Calculated properties

Q: What does HSEsol give for 4H-PbI2 in P63mc?
A: The calculated Eg^dir is 2.852 eV.
As measured, PbI2 (P63mc) has a band gap of 2.44 eV (nanostructure, 27 nm, band-edge photoluminescence peak wavelength).

Task: estimate the PBEsol result for MgSrBaTeO6 in F-43m.
Answer: formation enthalpy -2.4 eV/atom